When AgAuCF6 in P63mc is calculated with r2SCAN+rVV10, the density is 5.10 g/cm³, the energy above competing phases is 207 meV/atom and the cohesive energy is 3.61 eV/atom.
We ran r2SCAN meta-GGA on Ba₃MnGe₄Sb₂ in Cmcm and found that its density is 5.64 g/cm³, its energy above competing phases is 97 meV/atom, its cohesive energy is 3.63 eV/atom and its states at Fermi level is 0.40 per eV per atom.
We ran r2SCAN meta-GGA on Cr₅B₂ in Cmmm and found that its density is 6.60 g/cm³, its energy above competing phases is 56 meV/atom, its cohesive energy is 4.45 eV/atom and its states at Fermi level is 0.41 per eV per atom.
When the (120) CuAl₂PN₄ surface in Pmn2₁ is calculated with r2SCAN meta-GGA, the surface energy is 2.03 J/m2.
Experiment gives Mn(NH2)2 (I41/acd) a volume of 9.42 Å³/atom (diffraction). We ran r2SCAN+rVV10 on Mn(NH₂)₂ in P4₂/nmc and found that its volume is 8.6 Å³/atom.
We ran r2SCAN+DMFT at 600 K with a fixed double counting, paramagnetic on V₆SbP in F4₁32 (double counting: fixed, bands: r2scan, kelvin: 600) and found that its paramagnet's gap by DMFT is 0.0 eV and its mass enhancement by DMFT is 1.20.
When Cu4FeGaRh4O11 in P3m1 is calculated with r2SCAN+U, the volume is 11.5 Å³/atom.
We ran r2SCAN meta-GGA on the (102) AuI surface in P4₂/ncm and found that its surface energy is 0.11 J/m2.
We ran r2SCAN+rVV10 on Sn(OH)Br in P2₁/m and found that its density is 4.50 g/cm³, its energy above competing phases is 22 meV/atom and its cohesive energy is 3.60 eV/atom.
We ran r2SCAN meta-GGA on CsZr₃F₁₃ in P6₃mc and found that its shear modulus is 21 GPa and its Young's modulus is 54 GPa.
When Y2Zn6Ge3 in P-62m is calculated with r2SCAN meta-GGA, the volume is 17.8 Å³/atom.
We ran HSE06 hybrid DFT on MnTi₂O₆ in Pbcn and found that its energy of formation is -2.64 eV/atom.
We ran r2SCAN+U on Cu₃MgFe₈O₁₆ in P4̄m2 and found that its shear modulus is 69 GPa and its Young's modulus is 182 GPa.
We ran r2SCAN meta-GGA on Li₂CaNiO₃ in R3m and found that its shear modulus is 81 GPa and its Young's modulus is 200 GPa.
When Cs2NiFeO4 in R-3 is calculated with r2SCAN+U, the energy of formation is -1.47 eV/atom.
We ran r2SCAN meta-GGA on Sr₃Al₅P in Pmmn and found that its density is 3.12 g/cm³, its energy above competing phases is 25 meV/atom, its cohesive energy is 3.49 eV/atom and its states at Fermi level is 0.17 per eV per atom.
We ran r2SCAN meta-GGA on Rh2Si3Bi in P21/m and found that its energy of formation is -0.48 eV/atom.
We ran r2SCAN meta-GGA on ZnBeAlSi₂BN₆ in P1 and found that its calculated least direct gap is 5.37 eV.
We ran r2SCAN meta-GGA on Co₂Be in I4/mmm and found that its volume is 9.4 Å³/atom.
When NiFeAl₂S₅ in P2/m is calculated with r2SCAN+rVV10, the calculated band gap is 0.36 eV.
When Mg₃Ga₂O₄ in Pm is calculated with r2SCAN meta-GGA, the density is 4.58 g/cm³, the energy above competing phases is 61 meV/atom, the cohesive energy is 4.78 eV/atom and the states at Fermi level is 0.06 per eV per atom.
As measured, Tb2O3 (body-centred cubic, Ia-3) has a formation enthalpy of -445.6 kcal/mol, or -3.865 eV/atom (298.15 K). We ran r2SCAN meta-GGA on Tb2O3 in C2/c and found that its energy of formation is -3.81 eV/atom.
We ran HSE06+D3 on PtN₂O₇ in P1̄ and found that its volume is 12.9 Å³/atom.
We ran r2SCAN meta-GGA on ScAlCO in R3̄m and found that its calculated band gap is 0.62 eV.
We ran r2SCAN meta-GGA on hexagonal Pt₂Si and found that its bulk modulus is 218 GPa.
When Co₂IrBi in Pmmn is calculated with r2SCAN+rVV10, the largest atomic moment is 1.97 μB, the magnetisation is 0.70 T and the size of the spin polarisation at Fermi level is 44 %.
When MoFe3Al6Si2 in P4/mmm is calculated with r2SCAN meta-GGA, the largest atomic moment is 1.24 μB, the magnetisation is 0.00 T, the size of the spin polarisation at Fermi level is 0.00 % and the lead of parallel spins over the best other order is -76 meV per magnetic atom.
In experiments on BaSO4 (Pnma), the volume is 14.44 Å³/atom (diffraction). When BaSO₄ in I4̄ is calculated with r2SCAN meta-GGA, the volume is 14.4 Å³/atom.
We ran r2SCAN+rVV10 on CoPtGa2Te6 in P21/m and found that its density is 6.98 g/cm³, its energy above competing phases is 27 meV/atom, its cohesive energy is 3.55 eV/atom and its states at Fermi level is 0.19 per eV per atom.
When NiPdSi in P4/nmm is calculated with r2SCAN meta-GGA, the bulk modulus is 179 GPa.
When In12P10S3 in R3 is calculated with r2SCAN+rVV10, the bulk modulus is 54 GPa.
We ran r2SCANh on BaCo2O3 in Fdd2 and found that its volume is 14.6 Å³/atom.